Calculated properties

When an isolated sheet of Ag₂RuBr₆ [R3̄] (1 layer) is calculated with BEEF-vdW, the enthalpy of formation is -0.4 eV/atom.
When the (010) surface of Nb5Ni [Cmmm] (13.2 Å film) is calculated with r2SCAN+rVV10, the theoretical band gap is 0.0 eV.
We ran WC on a substitutional Ni impurity at the Rh site in Hf₂RhAl₃ [R3̄m] (1 in 4) (remark: doubtful: it includes the strain energy of another functional's geometry) and found that its ΔE_sub is 0.8 eV.
We ran WC on the (101̄0) facet of CaCu₂Si [P6₃/mmc] (3.5 Å film) (remark: doubtful) and found that its electronic DOS in a window of about ±0.2 eV centered on the Fermi energy is 0.387 states/eV per atom.
We ran AM05 on Ga substituting for Zn in ZnO2 [Pa-3] (1 in 16) (remark: doubtful: the cells may be in different spin or electronic states, so their differences needn't come from the stated change) and found that its theoretical largest energy gap near the Fermi level is 1.677 eV. Measurements on ZnO2 (Pa-3) find a band gap of 4.6 eV (nanostructure, optical absorption).
When the (110) facet of MgZnSe₂ [I4̄2d] (8.2 Å film) is calculated with r²SCAN, the valence band maximum below the vacuum level is 6.3 eV.
We ran HSE on a (110)-oriented film of Hf₂NbGa (about 7 Å thick, with Al for the outermost Ga) and found that its electronic DOS in a window of about ±0.2 eV centered on the Fermi energy is 0.810 states/eV per atom.
When the (010) facet of Ba₃Ag₂Sn₂ [C2/m] (9.9 Å film) is calculated with mBEEF, the E_vac − E_F is 2.7 eV.
We ran r²SCAN on a substitutional Cu impurity at the Co site in NbRuCo₄ [F4̄3m] (1 in 16) and found that its electronic DOS in a window of about ±0.4 eV centered on the Fermi energy is 0.944 states/eV per atom, its spin polarization near E_F is -48.58 %, its total magnetization of the cell is 28.45 μB and its maximum site-projected spin moment is 1.882 μB.
We ran r²SCAN on Mg4La5Al [P4/mmm] and found that its electronic DOS in a window of about ±0.4 eV centered on the Fermi energy is 0.931 states/eV per atom.
When the (110) facet of TiRu₅Al₄ [P4/mmm] (6.4 Å film) is calculated with r²SCAN, the E_vac − E_F is 4.7 eV.
When In₂AsPS₂ [Pm] is calculated with GGA-PBEsol, the mean atomic volume is 21 Å3/atom.
When the (100) facet of SrRhSn [P4/nmm] (9.0 Å film) is calculated with r2SCAN+SOC, the electronic DOS in a window of about ±0.2 eV centered on the Fermi energy is 0.476 states/eV per atom.
When a substitutional Ga impurity at the Ge site in ZrRh₃Ge₂ [P6₃/mmc] (1 in 12) is calculated with r²SCAN, the lattice parameter along the a axis is 4.250 angstrom, the cell length c is 11.73 angstrom, the doped-site bond distance d_avg, averaged over the 7 nearest neighbours is 2.592 angstrom and the relative change in volume per atom is 0.015 %.
When Ti₃NbAl₁₂ [Im3̄m] is calculated with SCAN (remark: doubtful: it includes the strain energy of another functional's geometry), the ΔH_mix relative to TiAl₃ (Pm3̄m) and NbAl₃ (Pm3̄m) is 0.324 meV atom⁻¹.
When Rb2NiF5 [P4/mmm] is calculated with HSE (remark: doubtful: the moment doesn't fit the electron count, so bands are partly filled on this k-mesh), the theoretical largest energy gap near the Fermi level is 0.503 eV, the theoretical energy gap between occupied and unoccupied states is 0.000 eV and the maximum site-projected spin moment is 0.249 μB.
We ran LDA on the (110) facet of HfZrMoIr [F4̄3m] (6.9 Å film) and found that its E_vac − E_F is 4.2 eV.
When a (110) film of SrLa4Ag5 (about 8 Å thick, with Cd for the outermost Ag) is calculated with HSE, the theoretical band gap is 0.0 eV.
When Mo₂Re₂S₅TeSe₂ [Pm] is calculated with r2SCAN+D3(BJ), the mean interatomic distance between tellurium and its 3 nearest neighbouring atoms is 2.718 angstrom and the mean interatomic distance between selenium and its 3 nearest neighbouring atoms is 2.547 angstrom.
When the (010) surface of Cd2HgS2Se [Imm2] (8.4 Å film) is calculated with HSE, the mean nearest-neighbor separation is 2.511 angstrom, the slab thickness between the outermost nuclei is 6.772 angstrom and the separation of the closest pair of atoms is 2.469 angstrom.
When the (100) facet of RbCaCl₃ [P4/mbm] (11.1 Å film) is calculated with HSE, the valence band maximum below the vacuum level is 8.0 eV.
We ran TM on the (110) facet of Ir₂Sn₃ [C2/c] (10.3 Å film) and found that its E_vac − E_F is 4.4 eV.
We ran r2SCAN+D3(BJ)-ATM on a neutral H vacancy in Rb₃PoH [R3̄m] (35-atom cell, from the pure elements) (remark: doubtful: it includes the strain energy of another functional's geometry) and found that its defect formation enthalpy ΔH_f is 1.2 eV.
When TaW₃S₅Se₃ [P1] is calculated with HSE06+D3(BJ), the electronic DOS in a window of about ±0.4 eV centered on the Fermi energy is 0.181 states/eV per atom.